compound, symmetry, case, theory, remark, ionization energy [eV], measured
GaAl4P5, Imm2, "(100) surface, 7.8 Å film", r²SCAN, -, 5.95, -
ordered Zr0.5Ti0.5S2, P21/m, "(010)-oriented surface, film thickness 7.3 Å", HSE06, -, 6.50, -
cubic AlP, -, "(110)-oriented surface, film thickness 5.8 Å", HSE03, -, 5.92, -
LiAgReI6, R3, "sheet, 1 layer", optB88-vdW, -, 5.74, -
In2Ga2SSe3, Cm, "sheet, 1 layer", r²SCAN, doubtful, 6.45, -
AgCl2Li, R-3m, "(10-10)-oriented surface, film thickness 7.5 Å", PBE, -, 6.32, -
3R-MoS2, -, "isolated sheet, 3 ML", RPBE, doubtful, 5.11, "MoS2 (2H monolayer, P63/mmc): ionisation energy = 6.02 eV (monolayer, UPS)"
GeS4Sb2, -, isolated sheet, rev-vdW-DF2, doubtful, 6.19, -
beta-Ga2O3, -, "(100)-oriented surface, film thickness 17.9 Å", PBEsol, -, 7.08, -
Si2CGe, Pmn21, "(100) surface, 10.1 Å film", PBE, -, 4.85, -
Ba2S3, I41md, "(110)-oriented surface, film thickness 6.5 Å", PBE+D3(BJ), -, 4.00, -
ordered Cd0.25Zn0.75O, P3m1, "(11-20)-oriented surface, film thickness 8.4 Å", RPBE+D3, -, 5.73, -